BaSb₂O₆ (P3̄1m); DFT-r2SCAN; cell volume per atom 15.8 Å³ per atom [lab value: volume 15.59 Å³/atom (294 K, diffraction)]
strontianite (SrCO₃) (Pnma); DFT-r2SCAN; formation energy from the elements -2.46 eV atom⁻¹ [lab value: formation enthalpy -1218 kJ/mol, or -2.525 eV/atom (strontianite, 298 K)]
Cs₃MnO₃ (P1̄); r2SCAN+U; mass per unit volume 5.02 g/cc; energy above the lowest-energy combination of other phases -37 meV per atom
AgAlGeSe₄ (I4̄), temperature: 300; DFT-r2SCAN; lattice thermal conductivity along the most conductive direction at 300 K (BTE, r2SCAN) 2.13 W/m-K; mean κ_lat at 300 K with no phonon–isotope scattering (r2SCAN phonon BTE) 2.14 W/m-K; Γ_4ph/Γ_total of heat-carrying phonons at 300 K (r2SCAN, BTE) 14.9 %; MFP below which phonons contribute 50% of κ_lat at 300 K (r²SCAN, BTE) 67.7 nm; r2SCAN phonon thermal conductivity in the a direction at 300 K from Boltzmann transport theory 2.13 W/m-K; lattice thermal conductivity along the b axis at 300 K (BTE, r2SCAN) 2.13 W/m-K
Ag₂Ti₂VO₆(PO₄) (Pna2₁); r2SCAN+rVV10; formation energy from the elements -2.38 eV atom⁻¹
Pt₂Au₄Ge (I4/mmm); DFT-r2SCAN; signed spin polarisation of the current (majority +, minority −) 0.00 %; lowest intraband plasma frequency over all polarization directions 5.86 eV; max. eigenvalue of the ω_p tensor 7.12 eV; resistivity × mean free path (ρλ) 11.5 10⁻¹⁶ Ω m²; product of bulk resistivity and mean free path along the most favourable axis 11.3 10⁻¹⁶ Ω m²; ρ_0λ along the worst transport axis 11.6 10⁻¹⁶ Ω m²
BaPd₅Sb₄(210) (P4/n); DFT-r2SCAN; γ_surf 0.53 J m-2
FeN4 (P-1); DFT-r2SCAN; cell volume per atom 7.5 Å³ per atom
Ti₅WO₁₃ (P1̄); DFT-HSE06; static dielectric constant 98.0
BiMgSeI₃ (P3m1); r2SCAN with spin-orbit coupling; energy gap from the r2SCAN meta-GGA with spin-orbit interaction 0.95 eV
CoNiBe₂ (P4/mmm); phonons alone in r2SCAN, at 300 K; electron mean free path λ at 300 K (r2SCAN, with any SOC correction) 15.7 nm; intrinsic (phonon-limited) resistivity ρ at 300 K 6.51 micro-ohm cm
PdO2 (P-3m1); DFT-r2SCAN; incompressibility 62 GPa
PbSnGeTe3 (Cm); DFT-r2SCAN; cell volume per atom 32.4 Å³ per atom
Co₂B(111) (I4/mcm); DFT-r2SCAN; γ_surf 2.87 J m-2
Cs3AlBi2 (P21/c), temperature: 300; Boltzmann equation in PET-MAD, on a structure that the potential relaxed and DFT didn't; average lattice thermal conductivity at 300 K from the Boltzmann transport equation with a machine-learned potential 0.19 W/m-K; largest principal value of the lattice thermal conductivity tensor at 300 K (machine learning interatomic potential, phonon BTE) 0.21 W/m-K; min. principal κ_L (300 K, BTE, MLIP) 0.18 W/m-K; anisotropy factor κ_lat(max)/κ_lat(min) at T = 300 K from the BTE with MLIP force constants 1.18; κ_L,avg (300 K, isotopically pure, BTE, MLIP) 0.19 W/m-K; mean relative phonon linewidth at 300 K (BTE, machine-learning potential) 4.67 %
CoMn₂N₃ (Imm2); DFT-r2SCAN; incompressibility 159 GPa
Th₄Ru₇As₆ (Im3̄m); DFT-PBEsol; shear modulus G 87 GPa; elastic modulus (E) 226 GPa
Cu₄TiS₄ (I4̄2m), element: Cu; harmonic phonons in HSE06 (as a correction to r2SCAN's); lowest ω_opt(Γ) from HSE06 (< 0 if imaginary) 77 cm-1; ω_max(Γ) (HSE06, no LO-TO splitting) 439 cm-1; HSE06 frequency of the lowest cell-doubling zone-boundary mode (imaginary modes shown as negative) 48 cm-1; wavenumber of the largest imaginary mode at the HSE06 level (written as negative, 0 if absent) 0 cm-1; HSE06 maximum phonon frequency ω_max 459 cm-1; ⟨ω_ph⟩ (HSE06) 205 cm-1
Be₃PdTe₄ (P4̄m2), temperature: 300; Boltzmann equation in the hybrid HSE06; direction-averaged lattice thermal conductivity κ_lat at 300 K from the HSE06 phonon BTE 22.90 W/m-K; smallest eigenvalue of κ_lat (HSE06, phonon BTE, T = 300 K) 7.67 W/m-K; ratio of largest to smallest principal lattice thermal conductivity at 300 K from the phonon Boltzmann equation at the HSE06 level 3.98; mean relative phonon linewidth at 300 K (BTE, HSE06) 0.29 %; κ_C/(κ_P + κ_C) at 300 K (phonon BTE, HSE06) 0.43 %
InAlS2 (I-42d); DFT-r2SCAN; cell volume per atom 24.8 Å³ per atom
SrMgPtO₄ (Pnma); DFT-r2SCAN; cell volume per atom 12.1 Å³ per atom
Ba₂Os₃Si₅(010) (Ibam); DFT-r2SCAN; electron work function 2.74 eV
W15Te6Se10S14 (P3); r2SCAN with independent particles and HSE06's gap, at long wavelengths; long-wavelength birefringence in the independent-particle approximation 0.670; long-wavelength refractive index (IPA) 3.63
Zn5O4S (Pnma); DFT-HSE06; calculated band gap 0.00 eV
AlSiP (Pmn2₁); r2SCAN+rVV10; incompressibility 92 GPa
MnNi7 (Fm-3m), (110) surface; DFT-r2SCAN; electron work function 4.45 eV
Mg3Hf5N8 (R-3m); DFT-r2SCAN; smallest principal value of ħω_p 4.71 eV; ratio of the second-largest to the largest principal plasma energy 1; solar absorptance of a flat surface 52 %; visible light transmittance of a film 10 nm thick 93 %; plasmonic figure of merit −ε′/ε″ at 633 nm 0.00; reflectance at 633 nm 13 %
ordered Ge₀.₈₇₅Si₀.₁₂₅ (P6₃mc); r2SCANh; calculated band gap 0.65 eV
HgCd3Se4 (Pmn21), temperature: 300; r2SCAN+rVV10; lattice thermal conductivity along the most conductive direction at 300 K (BTE, r2SCAN) 1.23 W/m-K; mean κ_lat at 300 K with no phonon–isotope scattering (r2SCAN phonon BTE) 1.10 W/m-K; four-phonon contribution to the total scattering rate of heat-carrying phonons at 300 K (dispersion-corrected r2SCAN) 35 %; MFP below which phonons contribute 50% of κ_lat at 300 K (r²SCAN, BTE) 13.3 nm; r2SCAN phonon thermal conductivity in the a direction at 300 K from Boltzmann transport theory 1.11 W/m-K; lattice thermal conductivity along the b axis at 300 K (BTE, r2SCAN) 0.94 W/m-K
ScMnCo₂ (Fm3̄m); DFT-r2SCAN; formation energy from the elements -0.19 eV atom⁻¹
GdB₃O₆ (P1̄); DFT-r2SCAN; mass per unit volume 4.16 g/cc; energy of cohesion 6.86 eV atom⁻¹
LiBiSe₂ (I4₁/amd); DFT-HSE06 (remark: without spin-orbit coupling); calculated band gap 0.83 eV